compound, space group, system, functional, remark, result, lab value
wurtzite AsGa, -, -, PET-MAD-S 1.6 (machine-learned potential), -, Hill-averaged shear modulus GH 40.28 GPa; polycrystalline Young's modulus (Hill) 99.76 GPa; relative energy vs. the sphalerite-type polymorph 11.54 meV/atom; Poisson's ratio νH in the Hill approximation 0.238; empirically estimated Vickers hardness 6.082 GPa; longitudinal wave velocity of the polycrystalline aggregate 4.722 km/s, "AsGa (F-43m): shear modulus = 48.7 GPa, Young's modulus = 119 GPa (single crystal), Poisson's ratio = 0.24, Knoop hardness = 7.5 GPa, longitudinal speed of sound = 5.24 km/s"
PtMnSb, I-4m2, -, SevenNet-l3i5 (machine-learned potential), not the ground state; doubtful, Hill-averaged shear modulus GH 21.19 GPa; polycrystalline Young's modulus (Hill) 59.67 GPa; maximum zone-centre phonon frequency ω_max of the modelled cell 204.6 cm^-1; Poisson's ratio νH in the Hill approximation 0.408; longitudinal wave velocity of the polycrystalline aggregate 3.657 km/s; transverse acoustic velocity vT in polycrystalline form 1.441 km/s, -
Co₂MnPd₂, "R3m, #160", -, PET-OMat-S (machine-learned potential), -, Hill-averaged shear modulus GH 54.15 GPa; polycrystalline Young's modulus (Hill) 144.4 GPa; C11 239.4 GPa; C12 94.05 GPa; C13 94.09 GPa; C33 259.2 GPa, -
TiTaC, P3m1, -, PET-OMat-S (machine-learned potential), -, Hill-averaged shear modulus GH 83.26 GPa; polycrystalline Young's modulus (Hill) 216.8 GPa; C11 375.0 GPa; C12 90.43 GPa; C13 87.05 GPa; C33 363.0 GPa, -
BaF₄Sr, "P4/mmm, #123", -, PET-MAD-S 1.6 (machine-learned potential), -, Hill-averaged shear modulus GH 32.25 GPa; polycrystalline Young's modulus (Hill) 83.14 GPa; C11 106.4 GPa; C12 42.05 GPa; C13 45.29 GPa; C33 114.1 GPa, -
HfSi₄Zr₃, "Pm, #6", -, PET-OMat-S (machine-learned potential), -, Hill-averaged shear modulus GH 87.17 GPa; polycrystalline Young's modulus (Hill) 216.8 GPa, -
Bi₂Te₃, "R3̄m, #166", -, GFN1-xTB (tight binding), -, Hill-averaged shear modulus GH 18.53 GPa; polycrystalline Young's modulus (Hill) 50.65 GPa; C11 90.39 GPa; C12 38.00 GPa; C13 58.46 GPa; C33 80.08 GPa, "shear modulus = 18 GPa (polycrystal, 300 K, resonant ultrasound), Young's modulus = 32.4 GPa (single crystal, bulk, nanoindentation), C11 = 68.47 GPa (single crystal, 300 K, sound velocity), C12 = 21.8 GPa (280 K, ultrasound), C13 = 27.04 GPa (single crystal, 300 K, sound velocity), C33 = 52 GPa (Brillouin scattering near the c axis)"
HgLiP, "F4̄3m, #216", -, PBE+D3(BJ), doubtful, Hill-averaged shear modulus GH 32.61 GPa; polycrystalline Young's modulus (Hill) 82.71 GPa; C11 94.94 GPa; C12 41.74 GPa; C44 37.36 GPa; Poisson's ratio νH in the Hill approximation 0.268, -
Al₆Cu₂Ru, "I4/mmm, #139", -, PET-OMAD-S (machine-learned potential), -, Hill-averaged shear modulus GH 41.01 GPa; polycrystalline Young's modulus (Hill) 109.2 GPa; C11 158.0 GPa; C12 78.58 GPa; C13 85.47 GPa; C33 152.9 GPa, -
HLi, "Fm3̄m, #225", -, PBE, -, Hill-averaged shear modulus GH 43.58 GPa; polycrystalline Young's modulus (Hill) 92.67 GPa; C11 82.01 GPa; C12 12.04 GPa; C44 50.48 GPa, "shear modulus = 35.6 GPa (powder, ultrasonic pulse-echo), Young's modulus = 77.6 GPa (polycrystal, 298 K, 7Li isotope, ultrasound), C11 = 63.6 GPa (single crystal, ultrasonic sound velocity), C12 = 15 GPa (single crystal, ultrasonic), C44 = 47.2 GPa (0 K, adiabatic, 7Li isotope)"
LaAlLu2O6, Amm2, -, CHGNet 0.3.0 (machine-learned potential), -, Hill-averaged shear modulus GH 52.33 GPa; polycrystalline Young's modulus (Hill) 140.2 GPa; Poisson's ratio νH in the Hill approximation 0.340; longitudinal wave velocity of the polycrystalline aggregate 5.233 km/s; transverse acoustic velocity vT in polycrystalline form 2.579 km/s; elastic-constant Debye temperature TD 367.5 K, -
Br₂Mg, "R3̄m, #166", on the lattice of MgCl2, LDA, -, Hill-averaged shear modulus GH 31.84 GPa; polycrystalline Young's modulus (Hill) 83.38 GPa; C11 111.2 GPa; C12 50.56 GPa; C13 52.89 GPa, -